Simulation summary

Task: estimate the rVV10 result for Ti₂Pt₂S₆TeSe in Cm.
Answer: V/N 21.0 Å^3/atom

Task: estimate the PET-OMat-S (machine-learned potential) result for HfTaW₂Si₂ in Fmm2.
Answer: V/N 15.8 Å^3/atom

Task: estimate the PET-OMat-S (machine-learned potential) result for BaMgAsH in P3m1.
Answer: V/N 22.9 Å^3/atom

Q: What does SCAN+rVV10 give for Pb2TiNbO6 in P4/mmm (+1% biaxial strain in the (001) plane)?
A: The V/N is 12.9 Å^3/atom.

Task: estimate the LDA result for Sn₃Ge₅ in Pmm2.
Answer: V/N 25.8 Å^3/atom

Task: estimate the HISS result for Ni₈B₃C in P422.
Answer: V/N 8.3 Å^3/atom

Q: What does vdW-DF3-opt2 give for La2Ni2SiAs in P-6m2?
A: The V/N is 20.4 Å^3/atom.

Q: What does HSE06 give for zinc monoxide (ZnO) in R3m?
A: The V/N is 11.9 Å^3/atom.
In the lab, ZnO (P63mc) shows a volume of 11.80 Å³/atom (diffraction).